Simulation summary

We ran DFT-PBEsol on Na₂TaNbO₆ (R3) and found that its softest optical mode frequency at q = 0 (negative if unstable) is 135.3 cm-1.
When HfV3Si4 (Pmm2) is calculated with PET-OMAD-S (machine-learned potential), the average volume per atom is 14.0 Å3/atom.
We ran MACE-MPA-0 (machine-learned potential) on KBiRu₂O₆ (P4/mmm) (remark: without LO-TO splitting) and found that its ω_max(Γ) is 677 cm-1.
When Nd₂Li₃Ag (R3̄m) (uniaxial strain ∥ [0001]: +3%) is calculated with DFT-r2SCAN, the density of states within about 0.2 eV of the Fermi energy is 1.423 states/eV per atom, the DOS spin polarization near EF is 75.51 % and the maximum local spin moment is 3.272 μB.
We ran DFT-PBEsol on Nb5C6 (P63/mcm) and found that its density of states within about 0.4 eV of the Fermi energy is 0.322 states/eV per atom.
We ran PBE+D3(BJ) on WTiSe₃Te (P3m1) and found that its heat of formation is -0.64 eV/atom.
We ran PBE+D3(BJ) on Na₂CuBr₃ (P3̄m1) (remark: doubtful: the cell is unstable against strain in DFT) and found that its single-crystal elastic constant C44 is 17.12 GPa, its νH is 0.354, its polycrystalline longitudinal sound velocity is 3.341 km/s, its polycrystalline shear wave velocity is 1.587 km/s and its Debye temperature from elastic constants is 186.5 K.
When ordered Si₀.₅Ge₀.₂₅Sn₀.₂₅ (P3m1) ((101̄0) biaxial strain, ε = +1.2%) is calculated with DFT-PBEsol, the density of states within about 0.2 eV of the Fermi energy is 0.041 states/eV per atom.
We ran LAK on TiMo2NbO8 (Cmm2) (on the lattice of TiV2NbO8) and found that its density of states within about 0.4 eV of the Fermi energy is 0.304 states/eV per atom.
When GaBAsSb (Immm) is calculated with DFT-PBEsol, the density of states within about 0.2 eV of the Fermi energy is 0.413 states/eV per atom and the Fermi velocity averaged over the Fermi surface is 9.430 10⁵ m/s.
When PtAu (R3̄m) is calculated with WC (remark: doubtful: it includes the strain energy of another functional's geometry), the energy relative to the P6̄m2 phase is -19.65 meV per atom.
We ran DFT-PBEsol on MgHgZnTe₃ (Imm2) (uniaxial strain ∥ [010]: -1%) and found that its mh* (harmonic average over directions) is 0.173 mₑ, its energy relative to the unstrained structure is 0.485 meV per atom and its stress along the uniaxial loading direction (positive for tension) is -0.455 GPa.
When BaSrNI (R3m) is calculated with DFT-PBE, the GH is 19.69 GPa, the Hill Young's modulus EH is 50.29 GPa, the single-crystal elastic constant C11 is 65.08 GPa, the single-crystal elastic constant C12 is 28.72 GPa and the single-crystal elastic constant C13 is 19.48 GPa.
We ran PET-MAD-S 1.6 (machine-learned potential) on cubic Ag₂O and found that its average volume per atom is 18.0 Å3/atom. As measured, it has a volume of 17.98 Å³/atom (diffraction).
We ran DFT-r2SCAN on a sheet of BiTeI (-1% biaxial strain in its plane) (remark: without LO-TO splitting) and found that its ω_max(Γ) is 158 cm-1.
When rhombohedral perovskite LaGaO₃ (uniaxial strain ∥ [0001]: +1.5%) is calculated with DFT (LDA) (remark: doubtful), the mh* (harmonic average over directions) is 1.585 mₑ.